compound; space group; case; method; remark; result; experiment
TiSn₂S₆; -; 2D form; GGA-PBE; -; "calculated widest gap near the Fermi level 0.613 eV; calculated gap between filled and empty levels 0.613 eV"; -
cubic Zn₄SeS₃; P4̄3m; neutral S monovacancy, 32-atom host supercell; GGA-PBEsol; -; "calculated widest gap near the Fermi level 1.833 eV; calculated gap between filled and empty levels 1.833 eV"; -
Ga3AlN4; Cmm2; neutral Al vacancy, under +1% of biaxial strain in the (110) plane, 32-atom cell; HSE06@PBE; -; "calculated widest gap near the Fermi level 1.824 eV; calculated gap between filled and empty levels 0.961 eV; net spin moment of the cell 3 μB; largest spin moment on one atom 0.227 μB"; Al0.25Ga0.75N (alloy, amorphous): optical gap 4.1 eV (film, from transmission cutoff near 300 nm, UV-visible transmission)
monoclinic Sn₄S₇Se; Cm; -; HSE06; -; "calculated widest gap near the Fermi level 1.743 eV; calculated gap between filled and empty levels 1.743 eV"; -
monoclinic HfSi₃O₈; C2/m; N substituting for O (site 1 of 3), doped with 6.25% nitrogen; HSE06@PBE; doubtful; calculated widest gap near the Fermi level 3.377 eV; -
tetragonal ZrGeO₄; P4/nbm; -; LDA; -; "calculated widest gap near the Fermi level 3.422 eV; calculated gap between filled and empty levels 3.422 eV"; -
rhombohedral MgZnO₂; R3m; Ga substituting for Zn, +3% (0001) biaxial strain ({111} of the parent cubic lattice), 1 out of 7 replaced; GGA-PBE; -; "calculated widest gap near the Fermi level 1.471 eV; calculated gap between filled and empty levels 0.000 eV"; Mg0.5Zn0.5O (alloy): band gap 4.5 eV (film, metastable solid solution)
monoclinic Ga₂TeSe; Cm; I substituting for Te (site 2 of 3), substitution level 1/9; PBE+D3(BJ); -; "calculated widest gap near the Fermi level 0.798 eV; calculated gap between filled and empty levels 0.000 eV"; GaTe0.5Se0.5 (alloy, monoclinic, C2/m): band gap 1.8 eV (nanostructure, photoluminescence)